AM05 run on Fe3GaAl2 in P4/mmm (remark: doubtful: the cell isn't fully relaxed) finished: volume per atom = 11.6 Å³/atom
PET-OMAD-S+D3(BJ) (machine-learned potential) run on ZnS in P3m1, -1.5% biaxial strain in the (10-10) plane finished: volume per atom = 18.4 Å³/atom; vs expt.: unstrained ZnS (10-layer polytype, P63mc): volume = 19.76 Å³/atom (diffraction)
DFT (LDA) run on trigonal hafnium zirconium sulfide (HfZrS₄) in P3̄m1, under biaxial strain of +0.75% in the (0001) plane finished: volume per atom = 21.1 Å³/atom
r2SCAN+SOC run on orthorhombic Ta-V-Mo compound TaV₃Mo₄ in Pmmm finished: volume per atom = 14.9 Å³/atom